[PET-OMat-S (machine-learned potential)] TiVCN (No. 160): enthalpy of formation = -1.05 eV atom⁻¹
[PBE] LuGa3O6 (No. 8): enthalpy of formation = -2.24 eV atom⁻¹
[LDA] W4MnFeB4 (No. 83) (remark: doubtful: it includes the strain energy of another functional's geometry): enthalpy of formation = -0.47 eV atom⁻¹
[PET-OMAD-S (machine-learned potential)] InGaAl2Sb4 (Pm): enthalpy of formation = -0.10 eV atom⁻¹
[r²SCAN+rVV10] Au2AgGe (No. 38) (remark: doubtful: it includes the strain energy of another functional's geometry): enthalpy of formation = 0.11 eV atom⁻¹
[PBE+U] Na5CrF8 (R-3m): enthalpy of formation = -3.02 eV atom⁻¹
[MACE-MPA-0 (machine-learned potential)] TiSn3S8 (R-3m): enthalpy of formation = -0.59 eV atom⁻¹
[PET-MAD-S 1.6 (machine-learned potential)] cadmium germanium nitride (No. 156): enthalpy of formation = 0.20 eV atom⁻¹
[PET-OMat-S (machine-learned potential)] YScAlN3 (No. 65): enthalpy of formation = -1.43 eV atom⁻¹
[PBE] Ga2AlN2Sb (Cm): enthalpy of formation = -0.30 eV atom⁻¹
[RPBE] TaVC2 (P-6m2): enthalpy of formation = -0.41 eV atom⁻¹
[PBEsol] rock-salt lead(II) telluride (No. 225): enthalpy of formation = -0.38 eV atom⁻¹; vs expt.: formation enthalpy = -70.7 kJ/mol (298 K)
[LDA] BaS (F-43m): enthalpy of formation = -1.93 eV atom⁻¹; vs expt.: BaS (Fm-3m): formation enthalpy = -460 kJ/mol (298 K, tabulated standard enthalpy)
[PBE] Pb3Zn3TeS2Se3 (No. 157): enthalpy of formation = -0.47 eV atom⁻¹
[revPBE] c-hafnium dioxide (remark: doubtful: it includes the strain energy of another functional's geometry): enthalpy of formation = -3.22 eV atom⁻¹; vs expt.: HfO2 (monoclinic, P21/c): formation enthalpy = -1144.7 kJ/mol (298 K)
[optB88-vdW] Ti3SSe5 (P3m1): enthalpy of formation = -1.27 eV atom⁻¹
[rSCAN] RuRhAl2 (No. 6) (remark: doubtful: it includes the strain energy of another functional's geometry): enthalpy of formation = -0.96 eV atom⁻¹
[r²SCAN] Ti4Fe2O (No. 12) (remark: doubtful: it includes the strain energy of another functional's geometry): enthalpy of formation = -0.69 eV atom⁻¹
[SCAN] InGa3Al2Sb6 (No. 8) (remark: doubtful: it includes the strain energy of another functional's geometry): enthalpy of formation = -0.17 eV atom⁻¹
[PBE] ordered Ca3Si0.5Ge0.5O (No. 44): enthalpy of formation = -1.52 eV atom⁻¹
[PBE] α-caesium lead iodide: enthalpy of formation = -1.14 eV atom⁻¹; vs expt.: CsPbI3 (Pnma): formation enthalpy = -538.9 kJ/mol (solution calorimetry in DMSO)
[SevenNet-0 (machine-learned potential)] Hf3CN2 (No. 12), C2/m ordering, 50% unlike pairs: enthalpy of formation = -1.58 eV atom⁻¹
[PBE+D3(BJ)] MgLiSn (No. 216): enthalpy of formation = -0.12 eV atom⁻¹
[PBE] Pt6PbSb (No. 123): enthalpy of formation = -0.09 eV atom⁻¹